Computed values

[DFT (PBE)] wurtzite InP: density = 4.578 g/cm³, mean distance to the nearest neighbour = 2.578 Å, lattice constant a = 4.206 Å, lattice constant c = 6.902 Å, shortest distance from In to another atom = 2.578 Å; vs observed: InP (P63mc): a = 4.142, c = 6.801 Å (nanostructure, X-ray diffraction); InP (cubic -43m, F-43m): density 4787 kg/m³